Simulation summary

Formula; Space group; Case; experiment; Method; Result
monoclinic Sc6Si; No. 4; -; -; r²SCAN; formation energy -0.2 eV/atom
tetragonal cesium monosilicide; No. 142; -; -; SCAN; net magnetic moment 0.0 μB/atom
CoMo3Te4; P-1; -; -; r²SCAN+rVV10; volume 23 Å³/atom
BaP; P-62m; -; -; r²SCAN+rVV10; formation energy -1.2 eV/atom
trigonal NiHfS3; No. 163; -; -; r²SCAN+rVV10; "density 5.93 g/cm³; energy above competing phases 64 meV/atom; cohesive energy 5.39 eV/atom"
monoclinic La2NiO5; No. 15; -; -; r²SCAN; net magnetic moment 0.0 μB/atom
CaNbO2N; Pmc21; -; CaNbO2N (alloy, Pnma): band gap 2.1 eV (optical absorption edge); G0W0 with the Bethe-Salpeter equation (from r²SCAN); "computed optical gap by G0W0 and the Bethe-Salpeter equation 2.70 eV; energy of the lowest direct exciton by G0W0 and the Bethe-Salpeter equation 2.70 eV; computed binding energy of the exciton that the optical gap counts 0.27 eV"
Ca2PtHgAs2; Pmmn; -; -; r²SCAN+rVV10; volume 23 Å³/atom
orthorhombic La2SiO4; No. 63; -; -; r²SCAN; formation energy -3.3 eV/atom
tetragonal Mn2Pt2Al(110) surface; No. 139; -; -; r²SCAN; work function 4.5 eV
Co4Pd; R-3m; double counting: fixed, bands: pbesol, kelvin: 600; -; PBEsol+DMFT at 600 K with a fixed double counting; magnetic ions' share of the states at the poorer edge of the gap by DMFT, taken as 0 if there is no gap or a wide band sets it 0.00 %
orthorhombic FeCo2Pd2Pt; No. 38; double counting: fixed, bands: pbesol, kelvin: 600; -; PBEsol+DMFT at 600 K with a fixed double counting; "magnetic ions' share of the states at the poorer edge of the gap by DMFT, taken as 0 if there is no gap or a wide band sets it 0.00 %; mean lasting moment of the Fe atoms by DMFT 2.86 μB"